Simulation summary

| Compound | Symmetry | experiment | Functional | Remark | Atomic volume [Å^3/atom] |
|---|---|---|---|---|---|
| ordered Hf0.75Zr0.25AlN2 | P-3m1, No. 164 | - | DFT (PBE) | - | 10.5 |
| ordered PbS0.2Se0.4Te0.4 | R3m, No. 160 | - | r2SCAN meta-GGA | - | 30.9 |
| Ni2CoFe2 | I4mm, No. 107 | - | DFT (PBEsol) | - | 10.7 |
| 6H-ZnS | P63mc, No. 186 | ZnS (16-layer polytype, P63mc): volume = 19.78 Å³/atom (diffraction) | PET-MAD-S 1.6+D3(BJ) (machine-learned potential) | - | 19.3 |
| PtPd3Se8 | R-3, No. 148 | - | DFT (PBEsol) | - | 19.3 |
| awaruite (Ni3Fe) | - | volume = 11.14 Å³/atom (diffraction) | DFT (PBE) | - | 11.1 |
| ordered Sc0.6Al0.2Ga0.2N | Imm2, No. 44 | - | r2SCAN meta-GGA | - | 10.4 |
| PtSnSSe3 | C2/m, No. 12 | - | DFT-LDA | - | 21.2 |
| rock-salt TaC | Fm-3m | volume = 11.04 Å³/atom (diffraction) | DFT (PBEsol) | - | 11.0 |
| Fe5Ni | Cmmm | - | EAM (force field) | - | 11.7 |
| CrMo | Pm-3m | - | DFT (PBE) | doubtful | 13.7 |
| ordered HfS0.5SeTe0.5 | Pm, No. 6 | - | PBE+D3(BJ) | - | 25.2 |
| C14 SrMg2 | P63/mmc | volume = 31.40 Å³/atom (diffraction) | MACE-MPA-0 (machine-learned potential) | - | 31.5 |
| NbTiC | P3m1, No. 156 | - | SevenNet-l3i5 (machine-learned potential) | - | 13.8 |
| Li2In5Ag | I4/mmm | - | DFT (PBEsol) | - | 20.8 |
| SnGeSi8C10 | Pm | - | PET-MAD-S 1.6+D3(BJ) (machine-learned potential) | - | 11.0 |
| Lu2GeSiO7 | Cm, No. 8 | - | MACE-MPA-0 (machine-learned potential) | - | 13.2 |
| SnSiC2 | P-4m2 | - | DFT-LDA | - | 12.6 |
| Sn3Ge3P2N6 | P-6 | - | MACE-MPA-0 (machine-learned potential) | - | 17.8 |
| W2TaC3 | P-6m2, No. 187 | - | DFT (PBEsol) | - | 10.6 |
| ordered GaSe0.5S0.5 | C2/m, No. 12 | - | PET-MAD-S 1.6+D3(BJ) (machine-learned potential) | - | 23.0 |
| ordered W0.5Mo0.5Si2 | P-1, No. 2 | - | PET-OMAD-S (machine-learned potential) | - | 13.3 |
| Sn2GeSeTe2 | P3m1 | - | PET-OMat-S (machine-learned potential) | - | 30.0 |
| ordered CdS0.75Se0.25 | Amm2, No. 38 | - | PBE+D3 | - | 26.4 |